Simulation summary

Experiment gives La2O3 (C-form, Ia-3) an optical gap of 5.6 eV (film, onset of strong absorption, UV absorption edge). With DFT-PBEsol, we obtain for hexagonal La2O3 (space group P-3m1) (at 9 GPa) a calculated minimum direct energy gap of 3.845 eV.

Experimentally, GaAlO3 (alloy, R-3c) has a band gap of 6.45 eV (film, XPS energy-loss onset). With PBE0@PBE, we obtain for GaAlO₃ (space group Cm) a calculated minimum direct energy gap of 5.553 eV.

Experimentally, InGaP2 (alloy, F-43m) has a band gap of 1.9 eV (295 K). Calculations on CuAu-ordered InGaP₂ with GW (G0W0@PBE) yield a calculated minimum direct energy gap of 1.627 eV.

With PBE0, we obtain for CaSrSn₂O₆ (space group P4/mmm) a calculated minimum direct energy gap of 4.378 eV.

Calculations on GeSi₃ (space group C2/m) (at 4 GPa) with DFT (LDA) yield a calculated minimum direct energy gap of 0.717 eV.

Calculations on P-gold(I) bromide (+2% uniaxial strain along [100], other dimensions held) with PBE+D3 yield a calculated minimum direct energy gap of 1.567 eV.

Measurements on unstrained HfO2 (monoclinic, P21/c) find a smallest direct gap of 5.61 eV (powder, 300 K, diffuse reflectance). Calculations on t-hafnium oxide (+0.75% biaxial strain in the (001) plane) with DFT (r2SCAN) yield a calculated minimum direct energy gap of 4.802 eV.

With HSE06@PBE, we obtain for Sn₂Pb₃SeTe₄ (space group Cm) a calculated minimum direct energy gap of 0.481 eV.

Experiment gives unstrained HfSe2 (1T, P-3m1) a smallest direct gap of 2.02 eV (reflectivity). With B3PW91, we obtain for 1T-hafnium diselenide (+0.75% shear strain between [11-20] and [0001]) a calculated minimum direct energy gap of 2.567 eV.

Calculations on Ga₄Al₂P₅As (space group Cm) (+1% biaxial strain in the (001) plane) with RPBE yield a calculated minimum direct energy gap of 1.182 eV.

In the lab, SnO2 (P42/mnm) shows a band gap of 3.7 eV (n-type). With DFT-PBEsol, we obtain for pyrite-type SnO2 (space group Pa-3) a calculated minimum direct energy gap of 0.565 eV.

With HSE06@PBE, we obtain for HfZrGe₂O₈ (space group I-4) (+3% biaxial strain in the (100) plane) a calculated minimum direct energy gap of 5.604 eV.

Calculations on InSbSe₂Te (space group R3m) (+2% biaxial strain in the (0001) plane, other dimensions held) with PBEsol+D3 yield a calculated minimum direct energy gap of 0.408 eV.

Calculations on Ba₂ZrTiO₆ (space group P4mm) (started as Cm) with hybrid DFT (HSE06) yield a calculated minimum direct energy gap of 3.913 eV.

Calculations on an isolated sheet of Mo₂SeTe₃ with hybrid DFT (HSE06) yield a calculated minimum direct energy gap of 1.764 eV.

Calculations on O3-sodium cobalt oxide (at 15 GPa) with LDA (VWN) yield a calculated minimum direct energy gap of 0.897 eV.

With DFT (LDA), we obtain for Cd₂GeSiO₆ (space group R3) (+1.6% uniaxial strain along [0001]) a calculated minimum direct energy gap of 2.071 eV.

With hybrid DFT (HSE06), we obtain for Hf2ZrTiO8 (space group I-42m) (+2% uniaxial strain along [110]) a calculated minimum direct energy gap of 5.130 eV.

In experiments on Ba2YNbO6 (Fm-3m), the band gap is 3.8 eV (powder, diffuse reflectance). Calculations on cubic double perovskite BYNO with DFT (LDA) yield a calculated minimum direct energy gap of 2.927 eV.

With DFT-PBEsol, we obtain for lead zirconate (space group Pm-3m) (on the lattice of PbTiO3) a calculated minimum direct energy gap of 2.363 eV.

Calculations on In3GaSe3S (space group P3m1) (-0.8% biaxial strain in the (0001) plane) with HSE06@PBE yield a calculated minimum direct energy gap of 1.219 eV.

With hybrid DFT (HSE06), we obtain for half-Heusler TiCoAs (space group F-43m) a calculated minimum direct energy gap of 2.796 eV.

With DFT-PBEsol, we obtain for HfWO₅ (space group Cm) (+0.5% biaxial strain in the (100) plane) a calculated minimum direct energy gap of 0.882 eV.

With DFT-PBE, we obtain for Sc₂InN₃ (space group I4/mmm) (-0.75% uniaxial strain along [001]) a calculated minimum direct energy gap of 0.576 eV.

With DFT (r2SCAN), we obtain for orthorhombic barium iodide (space group Pnma) (+4.5% biaxial strain in the (001) plane) a calculated minimum direct energy gap of 3.934 eV.

With PBEsol0, we obtain for LiLaTi₂O₆ (space group I-42m) a calculated minimum direct energy gap of 4.281 eV.

In experiments on BaTiO3 (Pm-3m), the band gap is 3.41 eV (thermal gap from high-temperature equilibrium conductivity (above 600 C), conductivity minimum vs PO2). With DFT-PBEsol, we obtain for cubic barium titanate (space group Pm-3m) (started as Pmmm) a calculated minimum direct energy gap of 1.913 eV.

Experimentally, GaAs (F-43m) has a band gap of 1.43 eV (sphalerite, at Γ). Calculations on zinc-blende GaAs (space group F-43m) with GW (G0W0@LDA) yield a calculated minimum direct energy gap of 0.938 eV.

Calculations on Al₄Se₃S (space group P3m1) with HSE06@PBE yield a calculated minimum direct energy gap of 3.052 eV.

With DFT (LDA), we obtain for MgCdZn₂S₄ (space group P3m1) (+0.5% biaxial strain in the (0001) plane) a calculated minimum direct energy gap of 1.643 eV.

Calculations on SiGe (space group R-3m) (+1.5% biaxial strain in the (0001) plane) with LAK yield a calculated minimum direct energy gap of 0.929 eV.

Calculations on Al3NO3 (space group R-3m) (on the lattice of Ga3NO3) with DFT-PBE yield a calculated minimum direct energy gap of 3.007 eV.